DFT results

Crystal; Symmetry; System; Method; Calculated bandgap [eV]; experiment
calcium antimonide (CaSb); P63/mmc; +3% biaxial strain in the (0001) plane; HSE06; 0.00; -
La3NdTe4Cl4; Fmm2; -; HSE06; 1.06; -
AgAs2Na5S8; Pm; -; M06-2X; 5.25; -
C6H11NS5; P1; -; HSE06+D3(BJ); 3.12; -
tin bromide (SnBr2); Pnma; -; HSE06; 3.14; band gap 3.4 eV
O4SeTe; Ima2; -4.5% biaxial strain in the (100) plane, other dimensions held; HSE06; 3.87; -
Al6AsIn2PSb6; Cm; -4.5% biaxial strain in the (001) plane, other dimensions held; mTASK; 0.86; -
C4H12Br4FeAs; F-43m; at 2 GPa; HSEsol; 2.94; -
vanadium iridium germanide (VIrGe); P-42m; -; optB86b-vdW; 0.00; -
cadmium hafnium fluoride (CdHfF6); P4/mmm; P4/mmm order with 33% unlike pairs; AM05; 0.00; -
Ru-Al compound Ru2Al3; I4/mmm; -; r2SCAN+SOC; 0.00; -
tetragonal BiOI; P4/nmm; -; mBEEF; 1.87; band gap 1.89 eV
NiAg2Mn2O6; R3; at 4 GPa; evGW@r2SCAN; 3.51; -
lithium tantalum oxide (LiTaO3); Pnma; at 3 GPa; HSE06; 4.35; LiTaO3 (R3c) at ambient pressure: band gap 4.53 eV (powder, diffuse reflectance)
yttrium aluminum oxide (Y6Al2O); Fm-3m; -; PBEsol; 0.00; -
magnesium zinc oxide (MgZnO2); Pna21; -; HSE06@PBE; 3.92; Mg0.5Zn0.5O (alloy): band gap 4.5 eV (film)
Ba2HfSSeTe2; Immm; -; B3PW91; 1.22; -
gallium sulfide (GaS); R-3m; at 1 GPa; r2SCANh; 2.43; GaS (3-layer polytype, R-3m): band gap 2.55 eV (film, room-temperature photoluminescence)
Ti-Rh-Cu-Ni compound TiRhCu2Ni2; Imm2; -; HSE06; 0.00; -
Ti-Al compound TiAl6; C2/m; -; PBEsol; 0.00; -
Nb-Mo-Ir-Rh compound Nb4Mo8IrRh3; Cm; +1.5% biaxial strain in the (001) plane; PBEsol; 0.00; -
BN; P-6m2; +1% uniaxial strain along [1-100]; DD-r2SCANH; 6.59; unstrained BN (P-6m2): optical gap 6.04 eV (deep-UV cryogenic micro-photoluminescence of the exciton)
AsAuP2Ti4; P-6m2; -; revTPSS; 0.00; -
silver scandium aluminum selenide (AgSc4AlSe8); P-42m; -; HSE06; 2.57; -